Simulation summary

monoclinic Ba1 Cu2 Sn2 in C2/m
functional: r2SCAN
volume per atom: 24.5 Å³/atom

tetragonal ordered SrBiI₀.₅Cl₀.₅ in P4/nmm
functional: rev-vdW-DF2
volume per atom: 34.1 Å³/atom

La5DyAl2 in Pmmn
functional: r2SCAN
volume per atom: 30.2 Å³/atom

CaIrO3-type sodium magnesium fluoride
functional: r2SCAN
volume per atom: 10.9 Å³/atom
expt.: NaMgF3 (Pnma): volume = 11.29 Å³/atom (diffraction)

rhombohedral Au3 Cu1 S2 in R-3m
functional: r2SCAN+rVV10
volume per atom: 22.9 Å³/atom

monoclinic cadmium iodate in P2₁
functional: r2SCAN
volume per atom: 16.0 Å³/atom
expt.: Cd(IO3)2 (P212121): volume = 15.86 Å³/atom (diffraction)

cubic F5 La3 O4 Th1 in P-43m
functional: r2SCAN
volume per atom: 14.6 Å³/atom

rhombohedral Ga1 I3 Mg1 in R-3
functional: optB86b-vdW
volume per atom: 36.0 Å³/atom

rhombohedral B2 F7 Hg3 in R-3m
functional: r2SCAN+rVV10
volume per atom: 15.4 Å³/atom

CaTaVO6 in Cm
functional: r2SCAN+rVV10
volume per atom: 12.8 Å³/atom

rhombohedral lithium magnesium nitride in R-3m
functional: r2SCAN
volume per atom: 10.3 Å³/atom

cubic Au1 Ca1 Li1 Pb1 in F-43m
functional: r2SCAN
volume per atom: 21.6 Å³/atom

tetragonal Ca3 N1 O3 Sc1 in P4/mmm
functional: r2SCAN
volume per atom: 13.1 Å³/atom

hexagonal Al1 Cu1 Li1 in P-62m
functional: r2SCAN
volume per atom: 13.3 Å³/atom

cubic barium tellurite in Pm-3m
functional: r2SCAN+rVV10
volume per atom: 15.8 Å³/atom
expt.: BaTeO3 (P21/m): volume = 18.76 Å³/atom (diffraction)

rhombohedral Cs3 P11 in R32
functional: r2SCAN
volume per atom: 34.3 Å³/atom